Au (Fm-3m), neutral Au vacancy, 27-atom cell by PBE (remark: doubtful) → density of states within about 0.4 eV of the Fermi level 0.260 states/eV per atom
Ge3C (P3m1) by GFN1-xTB (tight binding) → density of states within about 0.4 eV of the Fermi level 0.131 states/eV per atom
ordered AlSe0.75S0.25 (P3m1), Cd_Al defect (site 4 of 4), 1-in-16 replacement by PBE+D4 → net spin moment of the cell 0.998 μB, largest spin moment on one atom 0.068 μB
Co2Ni2As3P (Pmm2) by LDA → formation energy -0.3 eV per atom
NbS2Cl2 (C2/m), ultrathin sheet, 1 ML by PBE+D3(BJ) → electron affinity 4.0 eV
TiPtSi2 (Pmn21) by WC → density of states within about 0.2 eV of the Fermi level 0.428 states/eV per atom
WMoS2Te2 (P3m1), neutral Mo vacancy, 24-atom cell by PBE+D3(BJ) → mean outward shift of the defect site's first shell of neighbours -0.061 Å, largest shift of a host atom 0.141 Å
BAs, film, in (110) orientation,, thickness t ≈ 14 Å by HSE06+D3(BJ) → electron affinity 4.5 eV
CrSi2-type TaGe2 by PET-OMat-S (machine-learned potential) → volume 16 Å³ per atom [measured: volume = 15.79 Å³/atom (diffraction)]
NaZn2Ga2 (I4/mmm) by PET-MAD-S 1.6 (machine-learned potential) → formation energy -0.1 eV per atom
w-BN (P6_3mc) by PBE → formation energy -1.2 eV per atom [measured: formation enthalpy = -262 kJ/mol (w-BN (wurtzitic), 298 K, derived from measured w-BN to h-BN transformation enthalpy, differential scanning calorimetry)]
rutile TiO2, (110) face, 6.5 Å slab by PBEsol → surface energy 0.4 J/m² [measured: TiO2 (rutile, P42/mnm): mean surface energy = 2.2 J/m² (surface enthalpy)]
ordered Mg0.25Zn0.75O (P3m1), neutral O_i defect, supercell size: 32 atoms, reference: pure elements by MACE-MPA-0 (machine-learned potential) → formation energy 1.4 eV
ordered Si0.125Ge0.875 (P-43m) by PBE → bulk modulus 60 GPa
Sn3Ge5CSi3 (P3m1) by rev-vdW-DF2 → lattice constant a 4.007 Å, lattice constant c 19.79 Å
beta-tin Si (I41/amd), Sb substituting for Si, 1 in 48 by GFN1-xTB (tight binding) → density of states within about 0.4 eV of the Fermi level 0.509 states/eV per atom
Ag2NiSn (P4/nmm), (100) face, 6.3 Å slab by PET-OMat-S (machine-learned potential) → surface energy 0.8 J/m²
CoNiB2 (Amm2) by PBE → volume 8 Å³ per atom
ordered Zr0.2Ti0.8N (Immm), (001) face, 22.9 Å slab by r2SCAN (remark: doubtful: it includes the strain energy of another functional's geometry) → surface energy 2.8 J/m²
Ni (Fm-3m) by PBE → density of states within about 0.4 eV of the Fermi level 1.470 states/eV per atom, spin polarisation near the Fermi level -70.00 %, largest spin moment on one atom 0.686 μB [measured: ordered moment = 0.62 μB (for Ni, neutron scattering)]
Hf2Au, film, in (001) orientation,, thickness t ≈ 12 Å by r2SCAN → density of states within about 0.2 eV of the Fermi level 1.370 states/eV per atom
LaBi2Pb (P4/mmm) by LDA → formation energy -0.6 eV per atom
wurtzite InP, (10-10) face, 3.6 Å slab by LDA → calculated smallest direct gap 1.897 eV [measured: InP (P63mc): band gap = 1.42 eV (nanostructure, 300 K, photoluminescence)]
monoclinic HfO2 (P21/c), (001) surface, 5.2 Å film by r2SCAN (remark: doubtful: it includes the strain energy of another functional's geometry) → surface energy 1.5 J/m²
Sc2AlN3 (Immm) by PBE → volume 11 Å³ per atom
fluorite CaF2, (111) face, 9.2 Å slab by PBEsol → ionization potential 8.1 eV [measured: CaF2 (Fm-3m): ionisation energy = 11.96 eV (printed as work function, Fermi energy plus half the gap)]
Cu2InAlO4 (C2/m), (010) face, 6.2 Å slab by PBE → calculated band gap 0.4 eV
IrMoO5 (Amm2), (010) face, 5.9 Å slab by revPBE → calculated band gap 0.0 eV
Ga10AlInP10As2 (P1), Si_P defect (site 9 of 10), 1-in-10 replacement by PBEsol → substitution energy 1.2 eV
TaSiC2 (R3m), (11-20) surface, 9.6 Å film by PBE → work function 4.1 eV
Li16Nb2N8O (R-3), neutral Li_i defect, supercell of 27 atoms by PBE → largest shift of a host atom 0.184 Å
Hf2N2O (I4/mmm), (101) face, 3.7 Å slab by r2SCAN → ionization potential 5.4 eV